Simulation summary

According to bond-order (force field), ordered Cd0.5Zn0.5Te [P3m1] (-1% uniaxial deformation along [11-20]) has a volume of 31 Å³ per atom. At the GGA-PBE level, ordered Hf0.5Ti0.5O2 [P-4m2] (under an applied pressure of 20 GPa) shows a change in volume of -9.195 %. According to MACE-MPA-0 (machine-learned potential), HgNi2Ge [Fm-3m] (remark: without LO-TO splitting) has a highest zone-center phonon of 148 cm⁻¹. At the EAM (force field) level, Au5Ni3 [P4mm] (remark: without LO-TO splitting) shows a highest zone-center phonon of 229 cm⁻¹. According to LDA, ZnGeO3 ilmenite has a hole mass (harmonic mean over directions) of 2.563 m_e. According to GGA-PBEsol, AlSc2N3 [Imm2] has a static dielectric constant of 12. According to GGA-PBE, ordered Ge0.25Si0.75O2 [C2/m] has a hole mass (harmonic mean over directions) of 1.281 m_e. In experiments on KF (Fm-3m), a = 5.34 Å (298 K) and the density is 2.48 g/cm³ (cubic, 298 K). At the GGA-PBEsol level, KF [Fm-3m] shows a lattice constant a of 5.299 Å, a density of 2.594 g/cm³ and a mean distance to the nearest neighbour of 2.649 Å.